Simulation summary

1. monoclinic LuScSi2O7 (C2): DFT (PBE) volume 12.2 A^3/atom
2. orthorhombic Ag2MnGe2O6 (Fdd2): PBE+U total magnetic moment per atom 0.46 μB/atom
3. hexagonal Li3P (P63/mmc), +0.5% biaxial strain in the (11-20) plane: DFT (PBE) lattice strain perpendicular to the (11-20) planes -0.143 %
4. monoclinic CaHfPd7Hg3 (Pm): MACE-MPA-0 (machine-learned potential) lowest zone-center optical phonon frequency (negative if imaginary) 24.64 1/cm
5. Si8C5Ge3 (Pm), at 10 GPa: DFT-LDA computed E_gap 0.00 eV
6. Ba2FeTaO6 (P4/mmm), no spin: r2SCAN meta-GGA (remark: doubtful: it includes the strain energy of another functional's geometry) energy relative to the ferromagnetically initialized state 1833 meV per Fe atom
7. orthorhombic Ta2O5 (tantalum pentoxide) (Pmmn): DFT (PBE) static dielectric constant 47.3 [experiment: Ta2O5 (phase not stated): static permittivity 25 (298 K, approximate)]
8. trigonal TaNbCN (P3m1): PW91 average DOS within approximately ±0.2 eV of the Fermi level 0.512 states/eV per atom, mean Fermi speed 3.761 10⁵ m/s
9. 6R-lead iodide (R-3m): rVV10 volume 43.0 A^3/atom [experiment: volume 41.84 Å³/atom (diffraction)]
10. Cd4SSe3 (Pmm2), at 2 GPa: DFT-LDA (remark: doubtful) average DOS within approximately ±0.2 eV of the Fermi level 0.198 states/eV per atom
11. tetragonal TiSiN (I41md): MACE-MPA-0 (machine-learned potential) lowest zone-center optical phonon frequency (negative if imaginary) -341.2 1/cm
12. ZnSe (P63mc), on the lattice of ZnS: Stillinger-Weber (force field) elastic modulus C44 66.16 GPa